InSi (space group P-3m1, no. 164)
functional: r2SCAN
average volume per atom: 25 A^3/atom

Si2Se3 (space group P-1)
functional: r2SCAN+rVV10
calculated E_gap: 2.7 eV

NiF2 (space group Pbcn)
functional: HSE06
calculated direct band gap: 6.18 eV
lab value: NiF2 (P42/mnm): band gap = 9.0 eV

NbBO4 (space group I4_1/a, no. 88)
functional: r2SCAN
shear modulus: 138 GPa
modulus of elasticity in tension: 359 GPa

Te3S5 (space group P-1, no. 2)
functional: r2SCAN+rVV10
formation energy from the elements: 0.1 eV per atom

Ni3Pt4 (space group I4/mmm, no. 139)
functional: r2SCAN
bulk modulus B: 243 GPa

CuZnV2O6 (space group P1, no. 1)
functional: r2SCAN+U
net magnetization: 0.1 Bohr magnetons per atom

Ta6IrAu (312) (space group Pm-3, no. 200)
functional: r2SCAN
γ_surf: 2.9 J/m2

TiO2 (10-1) (space group C2, no. 5)
functional: r2SCAN
γ_surf: 0.8 J/m2
lab value: TiO2 (rutile, P42/mnm): mean surface energy = 2.2 J/m² (surface enthalpy)

AlNbIrTe5 (space group P1, no. 1)
functional: r2SCAN+rVV10
density: 6.89 g cm⁻³
energy relative to competing phases: 76 meV/atom
energy of cohesion: 4.26 eV per atom
DOS at the Fermi level: 0.09 per eV per atom

NiInGe (space group Pnma, no. 62)
functional: the learned potential PET-OMATPES, at its own relaxed structure and not DFT's
V0 (MLIP-relaxed structure): 16.69 A^3/atom
formation energy from a machine learning potential at its own optimized geometries: -0.130 eV per atom
machine-learned force field energy above the hull of competing phases at MLFF-optimised geometries: 44 meV/atom

BiRhRuO6 (space group P21/c), no spin
functional: r2SCAN+rVV10
formation energy from the elements: -1.1 eV per atom

Cu2SnPS4F (space group P2_1/c, no. 14), without spin polarization
functional: r2SCAN+rVV10
density: 4.20 g cm⁻³
energy of cohesion: 3.86 eV per atom

Zn3O2Se (space group Pca2_1, no. 29)
functional: r2SCAN+rVV10
average volume per atom: 14 A^3/atom

Sn3O5Te (space group P2/m, no. 10)
functional: r2SCAN+rVV10
density: 6.56 g cm⁻³
energy relative to competing phases: 45 meV/atom
energy of cohesion: 4.63 eV per atom
DOS at the Fermi level: 0.07 per eV per atom

ScMgCCl (space group P63mc)
functional: r2SCAN
shear modulus: 40 GPa
modulus of elasticity in tension: 103 GPa

Sm2CrNiSi4 (100) (space group Pmmn, no. 59)
functional: r2SCAN
γ_surf: 1.7 J/m2

HgMn2UO6 (space group R3)
functional: r2SCAN+U+rVV10
shear modulus: 19 GPa
modulus of elasticity in tension: 55 GPa

VAu5BeSb3 (space group Cm, no. 8)
functional: r2SCAN+rVV10
calculated E_gap: 0.0 eV

ZnScInSe4 (space group R3m, no. 160)
functional: r2SCAN+rVV10
calculated direct band gap: 0.57 eV

Mn2O(AsO4) (space group C2/c, no. 15)
functional: r2SCAN+U
density: 4.43 g cm⁻³
energy relative to competing phases: 34 meV/atom

Co4Ga (space group I4/m, no. 87)
functional: r2SCAN
shear modulus: 69 GPa
modulus of elasticity in tension: 184 GPa

Mo6Fe5BeB6 (space group P2_1/m, no. 11)
functional: r2SCAN
largest local moment: 2.18 Bohr magnetons
μ_0M_s: 0.17 T
abs(P(EF)): 8 %
E(lowest non-FM order) − E(FM): -39 meV per magnetic atom

LiTl2CuSiTe4 (space group Ima2), no spin
functional: r2SCAN+rVV10
formation energy from the elements: -0.4 eV per atom

Tl4O(CO3) (space group Pc, no. 7)
functional: r2SCAN
formation energy from the elements: -1.0 eV per atom

Ba2Fe3CdAs4 (space group P4/nmm, no. 129)
functional: r2SCAN
formation energy from the elements: -0.7 eV per atom

Cu3CdAs4 (213) (space group I-42m, no. 121)
functional: r2SCAN+rVV10
remark: perhaps lowered by a distortion
γ_surf: 0.1 J/m2

ScBO3 (space group P2_1, no. 4)
functional: r2SCAN
bulk modulus B: 169 GPa
lab value: ScBO3 (R-3c): bulk modulus = 166 GPa (synchrotron powder XRD in a diamond anvil cell at room temperature)

Ta2Mn3Co (20-25) (space group R-3m, no. 166)
functional: r2SCAN
γ_surf: 2.9 J/m2

CaNb4Pd2 (space group I4/mmm, no. 139)
functional: r2SCAN
density: 8.01 g cm⁻³
energy relative to competing phases: 49 meV/atom
energy of cohesion: 5.41 eV per atom
DOS at the Fermi level: 0.85 per eV per atom

CoPd2H2 (space group R-3m)
functional: r2SCAN
largest local moment: 1.64 Bohr magnetons
μ_0M_s: 0.00 T
abs(P(EF)): 0.00 %
E(lowest non-FM order) − E(FM): -17 meV per magnetic atom

Ga2GeSi2Te3 (space group R3m)
functional: rev-vdW-DF2
net magnetization: 0.0 Bohr magnetons per atom